compound & symmetry & system & theory & remark & result & measured \\
\hline
ZrTi2N3 & I4/mmm, No. 139 & Hf substitutional on Ti (HfTi), 1 in 10 & DFT-PBE & - & lattice constant a 3.122 Å; lattice constant c 13.21 Å; mean distance from the doped site to its 6 nearest neighbours 2.225 Å; change in volume per atom 1.393 % & - \\
PdAu & R-3m & neutral Pd vacancy, under +1% of biaxial strain in the (0001) plane ({111} on the underlying cubic axes), 32-atom cell & DFT-PBEsol & - & density of states within about 0.4 eV of the Fermi level 0.684 states/eV per atom & - \\
HfMoN2 & P-6m2, No. 187 & - & DFT (LDA) & - & density of states within about 0.4 eV of the Fermi level 0.299 states/eV per atom & - \\
Nb2O5 & Pmmn, No. 59 & - & DFT-PBEsol & - & calculated widest gap near the Fermi level 2.176 eV; calculated gap between filled and empty levels 2.176 eV & Nb2O5 (amorphous): band gap 3.4 eV \\
InGaAl2N4 & I-4 & (100) surface, 11.3 Å film & PBE0@PBE & - & calculated band gap 2.09 eV & - \\
FeOCl & Pmmn, No. 59 & - & optB88-vdW & not the ground state & formation energy -1.21 eV/atom & formation enthalpy -97.65 kcal/mol (298 K) \\
Na3Cu2F5(110) slab & I4/mmm, No. 139 & 4.8 Å film & PBE+U+D3(BJ) & doubtful: it includes the strain energy of another functional's geometry & surface energy 0.54 J/m2 & - \\
Na2Cd3S4 & P-43m, No. 215 & - & DFT (LDA) & doubtful: it includes the strain energy of another functional's geometry & formation energy -0.82 eV/atom & - \\
ordered Ta1.5Nb1.5CB2 & P-3m1, No. 164 & P substitutional on C (PC), 1 in 6 & DFT-r2SCAN & - & density of states within about 0.4 eV of the Fermi level 0.280 states/eV per atom & - \\
Mg3Cd3S3Te2Se & P31m & - & HSE06@PBE & - & calculated band gap 1.79 eV & - \\
Ru3Pd & Pm-3m, No. 221 & - & PET-OMAD-S (machine-learned potential) & - & bulk modulus 290 GPa & - \\
ordered Hf0.4Zr0.4Ti0.2N & R3m, No. 160 & neutral Hf-on-Ti antisite (HfTi), 40-atom cell, from the pure elements & DFT-r2SCAN & doubtful & formation energy -0.05 eV & - \\
Ga2AlNP2 & Imm2 & (100) surface, 5.4 Å film & HSE06@PBE & - & calculated smallest direct gap 1.093 eV & - \\
TiMoCo & Ima2 & Zn substituting for Co, 1 in 8 & DFT-PBEsol & - & substitution energy 0.92 eV & - \\
ordered Ga0.2Al0.8P(11-20) slab & R3m, No. 160 & 3.9 Å film & DFT-PBE & - & calculated smallest direct gap 2.287 eV & - \\
Al3P2As & P3m1, No. 156 & - & PET-OMat-S (machine-learned potential) & without LO-TO splitting & highest zone-center phonon frequency 427 cm-1 & - \\
CdSbSe3 & - & neutral Se vacancy in a sheet, 30-atom cell & DFT-PBEsol & doubtful & electron affinity 4.85 eV & - \\
BiTeCl & P63mc, No. 186 & two-dimensional crystal, 4 layers & DFT-HSE06 & doubtful: the step to a band edge, which was taken from another method's bands, may not hold here & calculated band gap 0.00 eV & BiTeCl (P63mc): band gap 0.77 eV (an absorption edge that doping may raise slightly, at 5 K, by infrared transmission, on thin flakes) \\
zinc-blende BP & F-43m & (110) surface, 11.3 Å film & DFT-PBEsol & - & electron affinity 5.40 eV & - \\
PbTe(110) slab & Fm-3m, No. 225 & 13.5 Å film & DFT (LDA) & - & calculated smallest direct gap 0.722 eV & bulk PbTe (rocksalt, Fm-3m): smallest direct gap 0.32 eV (300 K, direct) \\
TaSiC2(11-20) slab & R3m, No. 160 & 9.6 Å film & DFT-PBE & doubtful: it includes the strain energy of another functional's geometry & surface energy 1.95 J/m2 & - \\
CuTe(110) slab & Fm-3m, No. 225 & 5.7 Å film & PBE+D3(BJ) & - & density of states within about 0.2 eV of the Fermi level 0.761 states/eV per atom & - \\
HfSeTe & P3m1, No. 156 & two-dimensional crystal, 3 layers & PW91 & doubtful & work function 4.91 eV & - \\
MoGeSi & I4mm, No. 107 & Sb substitutional on Ge (SbGe), 1 in 9 & DFT-PBE & - & density of states within about 0.4 eV of the Fermi level 0.197 states/eV per atom & - \\
InAlO3 & R3c, No. 161 & - & PBEsol+D3 & doubtful & hole mass (harmonic mean over directions) 2.921 m_e & - \\
PdCuSn2 & R3, No. 146 & - & TPSS & - & calculated band gap 0.00 eV & - \\
ordered W0.75Mo0.25S1.5Te0.5 & Pm, No. 6 & - & r²SCAN+D3(BJ) & - & volume 20.0 Å³/atom & - \\
IrCu(11-20) slab & R-3m, No. 166 & 8.0 Å film & DFT-PBEsol & - & work function 4.72 eV & - \\
Cd3S2Se & P3m1 & - & DFT-PBE & - & lattice constant a 4.256 Å; lattice constant c 10.44 Å & - \\
ordered Na0.75Li0.25AlO2 & C2, No. 5 & neutral Al vacancy (VAl) (site 1 of 3), 32-atom cell & DFT-r2SCAN & - & mean outward shift of the defect site's first shell of neighbours 0.366 Å; largest shift of a host atom 0.470 Å & - \\
Cr & Im-3m, No. 229 & Fe at a substitutional site (FeCr), 1 in 32 & SCAN & doubtful: it includes the strain energy of another functional's geometry & substitution energy 0.47 eV & - \\
beta-Sn3N4 & P63/m & (0001) surface, 6.9 Å film & DFT-PBE & - & ionization energy 5.33 eV & Sn3N4 (Fd-3m): ionisation energy 5.9 eV (film) \\